Computed values

BaSiO3 (Pm-3m) (on the lattice of SrSiO3) was studied in MACE-MPA-0 (machine-learned potential) (remark: without LO-TO splitting), where its maximum zone-center phonon frequency (no LO-TO splitting) equals 568 1/cm.
Within DFT-PBEsol, Rh3Ag2Sb (P-3m1) (remark: without LO-TO splitting) is found to have a maximum zone-center phonon frequency (no LO-TO splitting) of 216 1/cm.
Within DFT-PBEsol, BaMn2Bi2 (P-3m1) (remark: not the ground state; without LO-TO splitting) is found to have a maximum zone-center phonon frequency (no LO-TO splitting) of 173 1/cm.
Within DFT-HSE06, SiAs (I4mm) (remark: without LO-TO splitting) is found to have a maximum zone-center phonon frequency (no LO-TO splitting) of 356 1/cm.
MgHg4STe4 (Imm2) (-1% uniaxial strain along [001]) was studied in MACE-MPA-0 (machine-learned potential) (remark: without LO-TO splitting), where its maximum zone-center phonon frequency (no LO-TO splitting) equals 255 1/cm.
Experiment gives InN (F-43m) a highest zone-centre phonon of 457 cm⁻¹ (film, Raman scattering). rock-salt InN (Fm-3m) (-0.5% uniaxial strain along [111]) was studied in DFT (LDA) (remark: without LO-TO splitting), where its maximum zone-center phonon frequency (no LO-TO splitting) equals 292 1/cm.
Experimentally, ZnIn2Te4 (I-4) has a highest zone-centre phonon of 171 cm⁻¹ (far-infrared reflectivity). ZnIn2Te4 (R3m) was studied in SevenNet-l3i5+D3(BJ) (machine-learned potential) (remark: without LO-TO splitting), where its maximum zone-center phonon frequency (no LO-TO splitting) equals 176 1/cm.
VO2At (Cmcm) (on the lattice of TaO2At) was studied in rVV10 (remark: without LO-TO splitting), where its maximum zone-center phonon frequency (no LO-TO splitting) equals 593 1/cm.